## PbCdSe2 (R3m)
DFT (PBEsol) results
formation energy from the elements: -0.39 eV per atom

## Li8PbO6 (R-3), strained +4.5% in shear between [1-100] and [0001]
PBE+D3 results
remark: doubtful
m_h* (harmonic average over directions): 2.137 m_0

## Mg2CdPb (Pmm2), (100) in-plane biaxial strain of -3%
MACE-MPA-0 (machine-learned potential) results
energy difference ΔE with respect to the unstrained lattice: 3.578 meV atom⁻¹
direction-averaged in-plane stress σ_ip (positive for tension): -0.569 GPa

## CaHfNi2C2 (P-4m2), (001) in-plane biaxial strain of -2%
DFT (r2SCAN) results
near-Fermi-level density of states (DOS, window half-width ≈ 0.2 eV): 0.371 states/eV per atom

## Pb2TiSnO6 (P4/mmm), P4/mmm chemical order, 67% hetero-pairs
DFT (PBEsol) results
ρ: 8.808 g/cm3
nearest-neighbor distance averaged over all atoms: 2.139 Å

## LaSbRu2O6 (R32)
DFT (PBE) results
remark: doubtful: it includes the strain energy of another functional's geometry
formation energy from the elements: -1.50 eV per atom

## Cu (Fm-3m), at 5 GPa
DFT (PBE) results
near-Fermi-level density of states (DOS, window half-width ≈ 0.2 eV): 0.292 states/eV per atom
average v_F: 10.99 10⁵ m/s

## ordered PdGe0.5Si0.5 (P21)
PET-OMAD-S (machine-learned potential) results
average volume per atom: 14.8 A^3/atom

## Au2Ge (Fd-3m)
rev-vdW-DF2 results
remark: doubtful: it includes the strain energy of another functional's geometry
formation energy from the elements: 0.23 eV per atom

## CuPt-ordered Ga2PAs (R3m)
HSE06@PBE results
computed minimum direct energy gap: 1.802 eV
measured: GaP0.5As0.5 (alloy, F-43m): smallest direct gap 2.04 eV (polycrystal, 1e+17 carriers per cm³, 300 K, electroreflectance)

## Sn3Ge2Pb (Imm2)
PET-OMat-S (machine-learned potential) results
remark: without LO-TO splitting
maximum zone-center phonon frequency (no LO-TO splitting): 209 cm^-1

## LuYAl2O6 (P-3m1)
optB88-vdW results
computed minimum direct energy gap: 3.900 eV

## YSc2InN4 (I-4m2), (001) in-plane biaxial strain of +1.5%
optB88-vdW results
energy difference ΔE with respect to the unstrained lattice: 5.800 meV atom⁻¹
direction-averaged in-plane stress σ_ip (positive for tension): 4.673 GPa

## RuRhCo2 (Cm), (010) in-plane biaxial strain of -2%
DFT (PBE) results
average volume per atom: 12.1 A^3/atom

## rock-salt PbTe (Fm-3m)
DFT (LDA) results
average volume per atom: 32.6 A^3/atom
measured: volume 29.18 Å³/atom (diffraction)

## Na2Fe2F7 (Imm2)
PBE+U results
total magnetic moment per atom: 0.09 μB per atom
measured: Na2Fe2F7 (phase not stated): saturation moment per atom 0.0682 μB (spontaneous moment, extrapolated to 0 K, magnetisation)

## FeRhPdNi (Pmmm)
SevenNet-0 (machine-learned potential) results
remark: doubtful: it relaxed to a cell whose proportions differ from the given one's by over 8%
bulk modulus B: 164 GPa

## W (Im-3m), (001) in-plane biaxial strain of +2%
DFT (PBEsol) results
remark: doubtful
energy difference ΔE with respect to the unstrained lattice: 20.55 meV atom⁻¹

## ordered ScGa0.5Al0.5 (Cmmm), (100) in-plane biaxial strain of +0.8%
DFT (PBE) results
near-Fermi-level density of states (DOS, window half-width ≈ 0.2 eV): 0.625 states/eV per atom
average v_F: 3.127 10⁵ m/s
energy difference ΔE with respect to the unstrained lattice: 0.934 meV atom⁻¹
direction-averaged in-plane stress σ_ip (positive for tension): 1.032 GPa

## GdFeO3-type BaZrS3, (100) in-plane biaxial strain of +2%
HSE06@PBE results
computed minimum direct energy gap: 1.704 eV
measured: unstrained BaZrS3 (distorted perovskite, Pnma): band gap 1.81 eV (ceramic, 300 K, photoluminescence)

## Fe4CoPd (Pm)
EAM (force field) results
remark: doubtful: it relaxed to a cell whose proportions differ from the given one's by over 8%
Voigt–Reuss–Hill shear modulus: 67.52 GPa
isotropic Young's modulus in the Voigt–Reuss–Hill (VRH) scheme: 180.2 GPa

## ordered CdS0.2Te0.8 (I4/mmm), at 1.5 GPa
DFT (PBE) results
average volume per atom: 26.6 A^3/atom

## ordered Hf0.5Ti0.5O2 (I41/amd)
DFT (r2SCAN) results
formation energy from the elements: -3.53 eV per atom
measured: HfTiO4 (orthorhombic alpha-PbO2 type, disordered, Pbcn): formation enthalpy -2034 kJ/mol, or -3.513 eV/atom (powder, 298 K, oxide-melt solution calorimetry with tabulated oxide enthalpies)

## K2NiF4-type Sr2TiO4
DFT (r2SCAN) results
average volume per atom: 13.7 A^3/atom
measured: volume 13.58 Å³/atom (diffraction)

## ordered Mg0.25Zn0.75S0.5Se0.5 (P3m1), +3% strain along the [1-100] axis, no transverse cell relaxation
PBE0@PBE results
computed minimum direct energy gap: 3.244 eV

## La2NiSnO6 (P21/c), spins alternating (001) planes
DFT (PBE) results
lattice parameter along the a axis: 5.654 Å
cell length b: 5.821 Å
lattice parameter c: 9.804 Å
ρ: 6.901 g/cm3
nearest-neighbor distance averaged over all atoms: 2.157 Å

## BaCrSb2 (I4/mmm), uniaxial strain ε = +1.6% along [001]
DFT (PBE) results
total magnetic moment per atom: 0.00 μB per atom

## NbSe2 (R-3m), using the NbS2 cell parameters
DFT (LDA) results
near-Fermi-level density of states (DOS, window half-width ≈ 0.2 eV): 0.564 states/eV per atom
average v_F: 5.234 10⁵ m/s

## ordered In0.25Ga0.75P (R3m), biaxially strained by +3% in the (0001) plane, cell otherwise fixed
DFT (PBEsol) results
conduction-band effective mass: 0.08 m_0

## TiWCP (P-6m2), uniaxial strain ε = +0.5% along [0001]
LAK results
near-Fermi-level density of states (DOS, window half-width ≈ 0.2 eV): 0.388 states/eV per atom

## ordered Zn0.5Cd0.5B2H8 (Cmm2)
PET-OMat-S (machine-learned potential) results
remark: without LO-TO splitting
maximum zone-center phonon frequency (no LO-TO splitting): 2563 cm^-1

## Mn (Fm-3m), at 4 GPa
DFT (PBE) results
remark: doubtful
average volume per atom: 10.6 A^3/atom
measured: Mn (I-43m) at ambient pressure: volume 12.21 Å³/atom (298 K, diffraction)